DFT results

According to HSE, CaTe (calcium monotelluride) in Pm3̄m (under an applied pressure of 1.5 GPa) has a computed minimum vertical band gap of 0.324 eV. At the GGA-PBEsol level, Sc₄P₂SbAsO₁₆ in Immm ([010] axis strained uniaxially by +1.2%) shows a computed minimum vertical band gap of 0.903 eV. Measurements on unstrained Ag3PS4 (Pmn21) find an optical gap of 2.43 eV (at room temperature, by diffuse reflectance). According to r²SCAN, Ag₃PS₄ (silver orthothiophosphate) in Pmn2₁ ([010] axis strained uniaxially by -3.6%) has a computed minimum vertical band gap of 1.534 eV. According to HSE, CsHgN3O6 in R3 (-4.5% biaxial strain in the (0001) plane) has a computed minimum vertical band gap of 3.880 eV, an E_strain of 10.63 meV/atom and an avg. in-plane stress (+ = tension) of -2.288 GPa. According to rMGGAC, RhLiSe₂ in P3̄m1 has a computed minimum vertical band gap of 1.416 eV. As measured, unstrained Li2GeO3 (Cmc21) has an optical gap of 6.0 eV. At the mBJ level, Li2GeO3 in Cmc21 (on the lattice of Li2SiO3) shows a computed minimum vertical band gap of 6.051 eV. At the r²SCAN level, Ag₂BaSiTeS₂Se in P1 shows a computed minimum vertical band gap of 0.913 eV. According to DD-r²SCANH, C8H4N2Se2 in P21/c has a computed minimum vertical band gap of 4.838 eV. At the CAM-B3LYP level, SnPbTeSe in Pmm2 ([100] axis strained uniaxially by -1%) (remark: doubtful) shows a computed minimum vertical band gap of 2.816 eV. According to HSE, TiFe₄Si₃ in P4/mmm (-1% (001) biaxial strain) has a computed minimum vertical band gap of 1.138 eV. At the revM11 level, C₁₀H₆F₆N₂O₂ in P1̄ (under an applied pressure of 4 GPa) shows a computed minimum vertical band gap of 9.239 eV. According to HISS, C₁₆H₆F₄N₂O₂ in P2₁/c (under an applied pressure of 6 GPa) has a computed minimum vertical band gap of 1.828 eV. According to HSE, Ba₃As₂S₈ in P3̄m1 (-1.5% (0001) biaxial strain) has a computed minimum vertical band gap of 2.224 eV, a reciprocal of the direction-averaged inverse hole effective mass of 0.690 m_e and a median of the energy distribution of optical transitions of 7.318 eV. According to B1WC, Ag2SbAlSe4 in Ama2 has a computed minimum vertical band gap of 1.021 eV. According to rev-vdW-DF2, C₁₆H₁₀HgN₄S₄ in C2 has a computed minimum vertical band gap of 2.477 eV. At the M06-HF level, wolframite-type ScTaO4 in P2/c (+2.4% uniaxial strain along [010], other dimensions held) shows a computed minimum vertical band gap of 12.75 eV. At the r²SCANh level, SnNa₂BrI₃ in I4mm (under an applied pressure of 3 GPa) shows a computed minimum vertical band gap of 1.101 eV. At the HSE level, InB2Al4N7 in R3m shows a computed minimum vertical band gap of 2.228 eV. At the HSE06+D3 level, C₁₈H₄Cl₄N₄S₄ in P1̄ shows a computed minimum vertical band gap of 2.132 eV. In experiments on unstrained Bi2O3 (β, tetragonal, P-421c), the band gap is 2.58 eV. According to r²SCAN, tetragonal beta-bismuth sesquioxide (+1% biaxial strain parallel to (001), zero out-of-plane strain) has a computed minimum vertical band gap of 2.063 eV. At the DD-RSH-CAM level, NiSrTeO₆ in P312 shows a computed minimum vertical band gap of 4.455 eV. According to HSE, MgBeSi2As4 in I-4 (-3% biaxial strain in the (001) plane) has a computed minimum vertical band gap of 1.820 eV, a reciprocal of the direction-averaged inverse hole effective mass of 0.266 m_e, an E_strain of 14.87 meV/atom and an avg. in-plane stress (+ = tension) of -3.886 GPa. According to SOGGA11-X, ordered Tl₂Cd₀.₅Hg₀.₅SiSe₄ in P4̄2m (using the Tl₄CdHgSi₂Te₈ cell parameters) has a computed minimum vertical band gap of 3.240 eV and a median of the energy distribution of optical transitions of 6.597 eV. According to evGW@r²SCAN, Cd₂K₃F₇ in I4/mmm (using the K₃Zn₂F₇ cell parameters) has a computed minimum vertical band gap of 9.893 eV and a median of the energy distribution of optical transitions of 21.04 eV. At the r²SCAN+D3(BJ) level, C20H12Cl2N4O4 in Cc shows a computed minimum vertical band gap of 1.579 eV. According to HSE, Pb4SnSe2Te3 in R3m has a computed minimum vertical band gap of 0.736 eV. At the WC level, PdK₂F₃Cl in Amm2 shows a computed minimum vertical band gap of 1.298 eV. At the HSE level, PdO₂F₂ in P1̄ shows a computed minimum vertical band gap of 2.105 eV. According to MS-PBEl, Bi₂RbCsO₅ in P1 has a computed minimum vertical band gap of 1.477 eV. Experimentally, BaO (NaCl type, Fm-3m) has a smallest direct gap of 3.98 eV (single crystal, 2 K, direct gap at X point). At the B1WC level, CsCl-type baria in Pm3̄m shows a computed minimum vertical band gap of 3.063 eV. At the DD-r²SCANH level, ordered Sc₀.₂₅In₀.₂₅Al₀.₅N in C2/m shows a computed minimum vertical band gap of 3.459 eV. According to r²SCAN, CsKCa2As2 in P4mm has a computed minimum vertical band gap of 1.955 eV.